DFT results

formula  space group  case  measured  theory  remark  atomic volume [Å^3/atom]
PbPt<sub>6</sub>Ta  Amm2  (100) biaxial strain, ε = +1%  -  DFT (PBEsol)  -  16.3
InLiCs<sub>2</sub>Cl<sub>6</sub>  Fm-3m  -  InLiCs2Cl6 (R-3m): volume 28.02 Å³/atom (diffraction)  SevenNet-l3i5 (machine-learned potential)  -  28.9
Mg5SnSTeSe4  Cm, No. 8  -  -  MACE-MPA-0 (machine-learned potential)  -  22.9
HfIn<sub>2</sub>C  P6<sub>3</sub>/mmc  -  -  DFT-LDA  -  17.5
CsCl-type AlFe  -  (111) biaxial strain, ε = +0.8%  unstrained AlFe (Pm-3m): volume 12.32 Å³/atom (diffraction)  EAM (force field)  -  13.6
SnSb<sub>6</sub>Te<sub>10</sub>  R-3m  -  -  r2SCAN+D3(BJ)  -  32.6
Pb<sub>4</sub>STe<sub>3</sub>  P4/mmm  uniaxial [001] strain of -1%  -  r2SCAN meta-GGA  -  32.7
Ag<sub>2</sub>SiS<sub>3</sub>  P2<sub>1</sub>/c  uniaxial [010] strain of +3%  -  DFT (PBEsol)  -  20.6
BiNiNb<sub>2</sub>  P2<sub>1</sub>/m  -  -  HSEsol+SOC  -  17.5
χ-Co<sub>3</sub>W  -  (10-10) biaxial strain, ε = +0.8%  unstrained Co3W (P63/mmc): volume 11.69 Å³/atom (diffraction)  r2SCAN meta-GGA  doubtful  11.5
UCs<sub>2</sub>O<sub>4</sub>  Cmmm  -  -  SevenNet-l3i5 (machine-learned potential)  -  27.9
BiRu<sub>2</sub>O<sub>6</sub>  P-31m  (0001) biaxial strain, ε = +1%  -  DFT (PBEsol)  -  12.5
LuSbO<sub>4</sub>  P2<sub>1</sub>/c  -  -  DFT (PBEsol)  -  12.1
C<sub>20</sub>H<sub>16</sub>Br<sub>2</sub>  P-1  (001) biaxial strain, ε = +0.75%  unstrained C20H16Br2 (P-1): volume 10.60 Å³/atom (133 K, diffraction)  rVV10  -  10.3
Pb3WO6  Fm-3m  at 6 GPa  -  PET-OMAD-S (machine-learned potential)  -  15.0
Ba4Rh2AuZn  P-6m2  -  -  vdW-DF3-opt1  -  36.0
Ti<sub>2</sub>TaPb<sub>3</sub>O<sub>9</sub>  P-3m1  -  -  DFT (PBEsol)  -  12.4
CdSiO3  P21/c  -2% uniaxial strain along [010]  unstrained CdSiO3 (P21/c): volume 12.62 Å³/atom (293 K, diffraction)  PET-OMat-S+D3(BJ) (machine-learned potential)  -  12.9
CuC6F5  Cmcm  -  -  rev-vdW-DF2  -  12.1
Zn<sub>4</sub>Cd<sub>6</sub>Sr  P-6m2  -  -  MACE-MPA-0 (machine-learned potential)  -  21.9
InSH  Pm  uniaxial [001] strain of -2%  -  r2SCAN+D3(BJ)  -  22.0
AlScN<sub>2</sub>  R-3m  -  -  r2SCAN meta-GGA  -  9.8
MnFeCo3Ni3  Cccm  -1% biaxial strain in the (001) plane  -  r2SCAN meta-GGA  -  11.1
Ir<sub>2</sub>Bi<sub>2</sub>O<sub>7</sub>  Fd-3m  (111) biaxial strain, ε = -1.5%  -  WC  -  12.3
In<sub>3</sub>BN<sub>2</sub>As<sub>2</sub>  Cm  -  -  SevenNet-l3i5 (machine-learned potential)  -  18.0
Bi<sub>5</sub>As<sub>4</sub>Te  Immm  pressurized to 2 GPa  -  DFT (PBEsol)  -  26.8
Ba3CaRh2O8  P-3m1  -  -  r2SCAN meta-GGA  -  16.5
chalcopyrite InAgS<sub>2</sub>  I-42d  (001) biaxial strain, ε = +0.75%  unstrained InAgS2 (I-42d): volume 24.16 Å³/atom (diffraction)  DFT (PBEsol)  -  24.0
B5AlN4As2  R3  -  -  DFT (PBEsol)  -  9.5
SnTe<sub>2</sub>  Pa-3  cubic FeS2 (pyrite) type input geometry  -  r2SCAN+rVV10  -  35.7
W<sub>3</sub>NbS<sub>3</sub>Se<sub>5</sub>  P3m1  -  -  r2SCAN+D3(BJ)  -  19.8
RuSrAs  P4/nmm  -  -  r2SCAN+D3(BJ)  -  25.0